First-principles data

crystal & symmetry & theory & remark & magnetic moment [μB/atom] & observed \\
\hline
LiCoWCl6 & P321 & r2SCAN+U+rVV10 & - & 0.00 & - \\
LaOs2B2C & I4/mmm & PBE & - & 0.00 & - \\
KNa₂MnF₆ & P1̄ & r2SCAN+U & - & 0.00 & - \\
ZnBe₂MoN₄ & Pc & r2SCAN+rVV10 & - & 0.00 & - \\
MgMnS₂ & R3̄m & r2SCAN & - & 0.00 & - \\
layered LiCrO2 & R-3m & PBE & - & 0.00 & - \\
UCoGa & P6̄2m & r2SCAN & - & 0.53 & saturation moment per atom 0.1867 μB (1.8 K, spontaneous magnetisation along c) \\
Ca4MnS5 & P4/nmm & r2SCAN & - & 0.00 & - \\
BaLaMgSbO₆ & P2₁/m & r2SCAN & - & 0.00 & - \\
ordered Cs₀.₅Rb₀.₅NiF₃ & Fm3̄m & HSE06 & - & 0.00 & - \\
RuRh₂Zn₅ & Pnma & r2SCAN+rVV10 & - & 0.00 & - \\
ordered PBr₀.₅Cl₃.₅ & P2₁ & r2SCAN+rVV10 & - & 0.00 & - \\
BeSiO₃ & C222₁ & r2SCAN0 & - & 0.00 & - \\
CoTaTe₂ & P2₁/c & PBE & - & 0.00 & - \\
CsICl₂ & Pa3̄ & r2SCAN & - & 0.00 & - \\
LaAuGa₃ & I4mm & r2SCAN & - & 0.00 & - \\
NaV₄O₅ & Cm & r2SCAN+U & the magnetic order is undecided & 0.01 & - \\
KH2PO4 & Cm & r2SCAN0 & - & 0.00 & - \\
Mn₆P₂Se₃ & R3̄m & r2SCAN+rVV10 & - & 0.00 & - \\
MnPdC & R3m & r2SCAN & - & 0.00 & - \\
K₂Au₄S₃ & Pmmn & r2SCAN & - & 0.00 & - \\
NaYTeSe & P21/m & HSE06 & - & 0.00 & - \\
LiMgCl₃ & C2/m & r2SCAN0 & - & 0.00 & - \\
Li₅V₄O₉ & Cm & r2SCAN+U & - & 0.06 & - \\